Simulation summary

When monoclinic CsPdPtSe₃ [C2/m] is calculated with r²SCAN+rVV10, the magnetic moment is 0.00 μ_B/atom.
When trigonal HgBrF [P-3m1] is calculated with r²SCAN+D4, the ΔH_f is -1.01 eV/atom.
We ran DFT (PBEsol) on kappa-aluminum(III) oxide and found that its magnetic moment is 0.00 μ_B/atom.
When hexagonal KTaB₄ [P6/mmm] is calculated with DFT (r2SCAN), the atomic volume is 11.3 Å3/atom.
When hexagonal Hf₃Zr₃RhIn₂ [P-62m] is calculated with anisotropic Eliashberg theory in r²SCAN, the superconducting transition temperature from anisotropic Eliashberg theory with the r2SCAN functional is 6.1 K.
We ran a calculation of effective masses (r²SCAN on HSE06's structure, without spin-orbit coupling) on ZnAlBO4 [I-4] and found that its minimum eigenvalue of the hole effective-mass tensor is 7.02 m_0, its hole effective mass in the heaviest direction is 23.05 m_0, its splitting between the top two valence bands at the VBM is 0.23 eV, its smallest splitting between the lowest and next conduction bands near the conduction band minimum is 3.57 eV and its smallest separation ΔE_min to the next band for near-edge hole states is 0.10 eV.
When hexagonal MgTi₄C₂S [P-6m2] is calculated with DFT (r2SCAN), the ρ(300 K) is 20.6 micro-ohm cm.
When cubic sodium tetrathiovanadate [P-43n] is calculated with r²SCAN+rVV10, the atomic volume is 24.5 Å3/atom. When Na3VS4 (P-421c) is measured, the volume is 22.65 Å³/atom (293 K, diffraction).
We ran r²SCAN+rVV10 on monoclinic magnesium wolframate [C2/m] and found that its crystal density is 6.89 g/cm3, its formation energy ΔE_cp relative to the most competing phases is 47 meV/atom and its atomization energy per atom is 6.25 eV/atom. In experiments on MgWO4 (P2/c), the density is 6.89 g/cm³.
We ran DFT (LDA) on hexagonal TaNbS₄ [P-6m2] and found that its theoretical band gap is 0.00 eV.
We ran DFT (r2SCAN) on YReC2 [P63/mmc] and found that its crystal density is 10.31 g/cm3, its formation energy ΔE_cp relative to the most competing phases is 188 meV/atom, its atomization energy per atom is 6.91 eV/atom and its total DOS at the Fermi energy is 0.08 per eV per atom.
We ran r²SCAN+rVV10 on PbSe [Cmcm] and found that its DOS effective mass of electrons m_de is 1.00 m_0, its effective electron mass m_n* in the direction of lowest mass is 0.11 m_0, its largest principal value of the conduction-band effective mass tensor is 0.44 m_0, its splitting between the lowest and next conduction bands at the conduction band minimum is 2.26 eV, its density of states effective mass of holes m_dh is 0.81 m_0 and its minimum eigenvalue of the hole effective-mass tensor is 0.15 m_0. Experiment gives PbSe (Fm-3m) an electron mass of 0.3 m_e (density-of-states) and a hole mass of 0.34 m_e (weighted average).
When tetragonal SrInN [P4/nmm] is calculated with r²SCAN+rVV10, the ΔH_f is -0.65 eV/atom.
We ran DFT (r2SCAN) on Tl3Cu2Se3 [P3m1] and found that its crystal density is 7.95 g/cm3, its atomization energy per atom is 3.02 eV/atom and its total DOS at the Fermi energy is 0.317 per eV per atom.
We ran DFT (r2SCAN) on CaPt2Zn2 [I4/mmm] and found that its width of the photon-energy range with indefinite permittivity is 0.00 eV, its chroma C* is 4, its CIELAB L* is 79, its redness (a*) is -4, its b* color value (+ yellow, − blue) is 1 and its plasma energy (minimum over polarisation directions) is 5.09 eV.
We ran hybrid DFT (HSE06) on AgBiTi2O6 [R3] and found that its ΔH_f is -2.16 eV/atom.
When orthorhombic InSnBr₃ [Cmcm] is calculated with r²SCAN+rVV10 with independent particles and HSE06's gap, where absorption reaches 1 per μm (remark: by direct transitions alone, 0.29 eV above the indirect gap), the absorption onset (α = 1 μm⁻¹) is 2.53 eV.
When cubic Rb₂Sn₂Te₃ [I2₁3] is calculated with DFT (PBE), the conduction-band effective mass is 0.89 m_0.
We ran DFT (r2SCAN) on hexagonal Zr₃Mo₂Al₃B [P-62m] and found that its ΔH_f is -0.23 eV/atom.
When Ti6C3O4 [C2/m] is calculated with r²SCAN+rVV10, the current spin polarization P (majority minus minority) is 0.0 %, the √⟨v_F²⟩ is 4.85 10⁵ m/s, the smallest principal plasma frequency is 2.20 eV, the resistivity–mean free path product is 13.6 10⁻¹⁶ Ω m², the resistivity times electron mean free path along the axis where the product is smallest is 9.0 10⁻¹⁶ Ω m² and the worst-axis ρλ product is 43.4 10⁻¹⁶ Ω m².
When rhombohedral Mg₂Pt₂SnSb [R3m] is calculated with DFT (r2SCAN), the atomic volume is 20.8 Å3/atom.
When orthorhombic TiB₂O₅ [Amm2] is calculated with r²SCAN, of the electrons alone, at long wavelengths, the refractive index anisotropy (Δn) is 0.130 and the RI is 1.809.
We ran PBEsol against the same structure on CaRh2P2 [I4/mmm] (compare: structure) and found that its E − E_ref (PBEsol, ref: lower-energy structure in the trial report) is -13 meV/atom.
We ran DFT (r2SCAN) on tetragonal Mg₂Cu₂GeSi [P4mm] and found that its crystal density is 4.79 g/cm3, its formation energy ΔE_cp relative to the most competing phases is 44 meV/atom, its atomization energy per atom is 3.47 eV/atom and its total DOS at the Fermi energy is 0.28 per eV per atom.
When tetragonal YSnBr [P4/nmm] is calculated with DFT (r2SCAN), the crystal density is 5.98 g/cm3, the atomization energy per atom is 4.13 eV/atom and the total DOS at the Fermi energy is 0.18 per eV per atom.
When tetragonal erbium orthoniobate [I4₁/amd] is calculated with DFT (r2SCAN) (remark: 4f levels left out), the theoretical band gap is 4.57 eV.
When cubic Li₂PdIn [F-43m] is calculated with DFT (r2SCAN), the ω_max(Γ) without LO-TO splitting is 376 cm-1, the lowest optical phonon frequency is 137 cm-1 and the r.m.s. frequency √⟨ω²⟩ of the vibrational modes is 242 cm-1.
We ran DFT (PBEsol) on orthorhombic ZrPtP [Pnma] and found that its atomic volume is 15.7 Å3/atom.
We ran r²SCAN+rVV10 on cubic LaPt₃ [Pm-3m] and found that its theoretical band gap is 0.00 eV.
When BaSn2SeI4 [I4/mcm] is calculated with r²SCAN+rVV10, the ΔH_f is -1.03 eV/atom.
When Cs2LiPS4 [Imm2] is calculated with DFT (r2SCAN), the crystal density is 2.92 g/cm3, the formation energy ΔE_cp relative to the most competing phases is 10 meV/atom and the atomization energy per atom is 3.47 eV/atom.
When cubic Cs₂AgScF₆ [Fm-3m] is calculated with DFT (r2SCAN), the ΔH_f is -3.21 eV/atom.